Calculated properties

We ran DFT (PBEsol) on a neutral Al vacancy (next to 3 As and 1 P) in Al2PAs in Pmn21 (32-atom cell) and found that its average outward displacement of the defect's nearest neighbors is -0.178 Å and its largest displacement of a host atom is 0.215 Å. When an ultrathin sheet of rhombohedral CrBr3 (1L) is calculated with hybrid DFT (HSE06), the calculated band gap is 3.0 eV. Measurements on bulk CrBr3 (R-3) find an optical gap of 1.48 eV (1.6 K, photoluminescence). When S-site P in MoWS2Te2 in P-6m2 (1 in every 8, with -1.6% equibiaxial strain parallel to (0001) in the ordered crystal's frame) is calculated with rVV10 (remark: doubtful), the total magnetization of the cell is 0.363 Bohr magnetons and the largest local spin magnetic moment μ_spin is 0.037 Bohr magnetons. When the (010) surface of NaCuO2 in C2/m (4.2 Å film) is calculated with WC (remark: doubtful: it includes the strain energy of another functional's geometry), the γ_surf is 2.1 J/m^2. We ran DFT (PBEsol) on a (100) slab of ordered NbAs0.5P0.5 in Imm2 (5.0-Å-thick slab) and found that its average nearest-neighbour interatomic distance is 2.471 Å, its film thickness measured between the outermost atomic centers is 3.618 Å and its minimum distance between any two atoms is 2.359 Å. We ran DFT (PBEsol) on F-site O in sellaite (MgF2) (biaxial ε_∥ = -2.4% on (001), 12.5% O) and found that its total magnetization of the cell is 1 Bohr magnetons and its largest local spin magnetic moment μ_spin is 0.712 Bohr magnetons. We ran DFT (PBE) on a sheet of W2MoS6 and found that its E_vac − E_VBM is 5.8 eV. We ran DFT (PBE) on a (11-20) slab of SnPbSTe in R3m (4.4-Å-thick slab) and found that its average nearest-neighbour interatomic distance is 2.746 Å, its film thickness measured between the outermost atomic centers is 2.208 Å and its minimum distance between any two atoms is 2.619 Å. When a (11-20) slab of ordered Ga0.5Al0.5Sb in R3m (4.4-Å-thick slab) is calculated with DFT (PBE), the average nearest-neighbour interatomic distance is 2.643 Å, the film thickness measured between the outermost atomic centers is 2.795 Å and the minimum distance between any two atoms is 2.640 Å. We ran DFT (PBEsol) on Pb2CGe in R3m and found that its average DOS within approximately ±0.2 eV of the Fermi level is 0.263 states/eV per atom and its mean Fermi velocity ⟨v_F⟩ is 5.626 10⁵ m/s. We ran WC on a (100)-cut slab of MoNb (about 8 Å thick, with rhenium in place of the outermost molybdenum) and found that its calculated band gap is 0.0 eV. We ran revPBE on a (100) slab of GaPd2Sb in Pmn21 (7.5-Å-thick slab) and found that its workfunction is 4.3 eV. We ran DFT (PBE) on a (010) slab of ordered Sn0.5Ge0.5O2 in Cmmm (13.3-Å-thick slab) and found that its γ_surf is 0.9 J/m^2. We ran DFT (PBE) on a (001) slab of Cu2Sb-type AlMnGe (5.8-Å-thick slab) and found that its largest local spin magnetic moment μ_spin is 2.156 Bohr magnetons. We ran DFT (r2SCAN) on Ga5InAsSb5 in Cm and found that its formation energy is -0.2 eV/atom. We ran TPSS on an ultrathin sheet of GaScS3 in P3m1 (1L) (remark: doubtful) and found that its E_vac − E_VBM is 5.0 eV.